{"formula": "PtPdSi2", "sg": "Pmn2_1, #31", "case": "+2.4% biaxial strain in the (100) plane", "xc": "GGA-PBE", "volume [Å3/atom]": 15.5}
{"formula": "PtZrTiS6", "case": "2D sheet, +3% biaxial strain in its plane", "xc": "PET-OMat-S (machine-learned potential)", "elastic strain energy [meV per atom]": 13.84, "mean in-plane stress (σ_xx + σ_yy)/2 (negative in compression) [N/m]": 1.991}
{"formula": "MoSb", "sg": "P-6m2, #187", "xc": "LDA", "volume [Å3/atom]": 18.9}
{"formula": "NaAg3O2", "sg": "R-3m, #166", "case": "at 7.5 GPa", "xc": "GGA-PBEsol", "volume [Å3/atom]": 16.1, "observed": "NaAg3O2 (Ibam) at ambient pressure: volume = 16.00 Å³/atom (diffraction)"}
{"formula": "Sn3Ge2Pb", "sg": "P3m1, #156", "xc": "PET-OMat-S (machine-learned potential)", "lowest zone-centre optic mode frequency (negative when imaginary) [cm⁻¹]": 22.25}
{"formula": "CuAuRe2O8", "sg": "I-4, #82", "xc": "r²SCAN", "formation energy [eV/atom]": -1.21}
{"formula": "Ge2P2Te", "case": "2D sheet", "xc": "LDA", "work function [eV]": 5.09}
{"formula": "ordered CoSi0.5Ge0.5", "sg": "Pmc2_1, #26", "case": "-0.8% uniaxial strain along [100]", "xc": "GGA-PBE", "longest center-to-vertex distance in the Ge coordination polyhedron [angstrom]": 2.678, "strain averaged over the two transverse directions [%]": 0.257}
{"formula": "Ba2Ca3As2O2", "sg": "I4/mmm, #139", "xc": "r²SCAN", "electron effective mass [m_0]": 0.57}
{"formula": "La2ZnHfO6", "sg": "Fm-3m, #225", "xc": "GGA-PBEsol", "electron effective mass [m_0]": 0.64}
{"formula": "TiTaNbCo9", "sg": "P4mm, #99", "xc": "RPBE", "mean density of states in a window of roughly ±0.4 eV centred on E_F [states/eV per atom]": 1.097}
{"formula": "Pt6TiSi2", "sg": "P-62m, #189", "xc": "optB88-vdW", "computed E_gap [eV]": 0.00}